SrBaFr₂F₆ (space group Fm3̄m), biaxially strained by +1% in the (111) plane by HSE06 => wavenumber of the lowest-lying optical phonon at the Brillouin zone centre (negative if imaginary) -60.89 cm-1
Bi₃SbSe₆ (space group Pm) by PET-MAD-S 1.6+D3(BJ) (machine-learned potential) => Voigt–Reuss–Hill shear modulus 19.54 GPa, Hill Young's modulus EH 49.31 GPa, maximum zone-centre vibrational frequency of the computational cell 191.8 cm-1, ΔH_mix relative to Bi₂Se₃ (R3̄m) and Sb₂Se₃ (R3̄m) -0.408 meV/atom, Poisson's ratio νH in the Hill approximation 0.262
VSiO₂ (space group R3̄m) by PBEsol+DMFT => long-time d-shell moment in the paramagnet (maximum over sites) 0.793 μB, max. d-shell μ_inst 1.882 μB, quasiparticle mass enhancement factor m*/mb 1.991
Zn₂BeCaO₄ (space group I4̄2m) by MS0 (remark: doubtful: it includes the strain energy of another functional's geometry) => ΔEf -2.18 eV atom⁻¹
B2 FeCo (space group Pm3̄m), biaxially strained by +2.4% in the (110) plane by r2SCAN => volumetric mass density 8.065 g/cm3, average nearest-neighbor distance ⟨dNN⟩ 2.455 angstrom, smallest first-neighbour distance of cobalt 2.455 angstrom, largest Co–ligand distance in the first coordination shell 2.517 angstrom, εzz (z normal to the (110) plane) -1.393 % [experimental value: unstrained FeCo (wairauite, Pm-3m): density = 8.23 g/cm³ (calculated from X-ray cell)]
MoMgN₂ (space group P6₃/mmc), biaxially strained by -4.5% in the (101̄0) plane by PBEsol => energy relative to the unstrained structure 79.58 meV/atom, mean in-plane stress σ∥ (positive = tensile) -31.43 GPa
SnHf₃ (space group Pm3̄m) by PBEsol => density of electronic states g(E) within roughly 0.2 eV on either side of the Fermi level 0.991 states/eV per atom, average Fermi velocity 3.098 10⁵ m/s, direction-averaged ωp 3.993 eV, direction-averaged ρλ 13.18 10⁻¹⁶ Ω m²
Ni₅Co (space group P6̄m2) by PET-OMat-S (machine-learned potential) => C44 61.64 GPa, Poisson's ratio νH in the Hill approximation 0.316, longitudinal wave velocity of the polycrystalline aggregate 5.842 km/s, speed of sound (shear waves, polycrystal) 3.028 km/s, θD^el 456.4 K
CoB (space group Pnma), biaxially strained by -1.5% in the (010) plane by MACE-MPA-0 (machine-learned potential) => atomic volume 7.7 A^3/atom [experimental value: unstrained CoB (Pnma): volume = 7.86 Å³/atom (diffraction)]
Al₄N₂PAs (space group Pm) by PET-OMAD-S (machine-learned potential) (remark: without LO-TO splitting) => top zone-centre optical mode 636 cm-1
InGaZnO4 (space group R3m), +1% uniaxial strain along [0001] by r2SCAN => energy relative to the unstrained structure 0.694 meV/atom, uniaxial stress (tension positive) 1.923 GPa
Na2Au2Ba2Te3Se (space group P1) by r2SCAN => ΔEf -1.25 eV atom⁻¹
MgCdSn2Sb4 (space group I-4) by PBEsol+D3(BJ) => ΔEf 0.02 eV atom⁻¹
Ga₅In₂N₇ (space group R3m) by MACE-MPA-0+D3(BJ) (machine-learned potential) => wavenumber of the lowest-lying optical phonon at the Brillouin zone centre (negative if imaginary) 42.61 cm-1
NiZr₂La (space group P4/mmm) by PBEsol => bulk modulus 79 GPa
Rh₄Zr₄Zn₃Mg (space group I4mm) by r2SCAN => atomic volume 16.7 A^3/atom
LaNiAl (space group C2/m) by MS-PBEl (remark: doubtful: it includes the strain energy of another functional's geometry) => ΔEf -0.52 eV atom⁻¹
Sn₂LaNaO₆ (space group R3), at the lattice parameters of NaLaTi₂O₆ by HSE12s => computed energy gap 5.87 eV
SnBa₂Ge (space group Amm2), biaxially strained by +2.25% in the (001) plane by HSE06 => density of electronic states g(E) within roughly 0.2 eV on either side of the Fermi level 0.207 states/eV per atom, average Fermi velocity 3.481 10⁵ m/s, energy relative to the unstrained structure 6.260 meV/atom, mean in-plane stress σ∥ (positive = tensile) 1.256 GPa
NiIr₂La₂ (space group Immm), biaxially strained by +4.5% in the (001) plane by HSE06 (remark: without LO-TO splitting) => top zone-centre optical mode 189 cm-1
MgHg2ZnTe3S (space group Cm) by HSE06 => ΔEf -0.58 eV atom⁻¹
InMgTlCl₆ (space group P312) by HSE06 => computed energy gap 4.61 eV
Ag₃Ni (space group P4/mmm) by r2SCAN => atomic volume 15.5 A^3/atom
ScIn2AlN4 (space group R3m) by MACE-MPA-0 (machine-learned potential) => ΔEf -0.59 eV atom⁻¹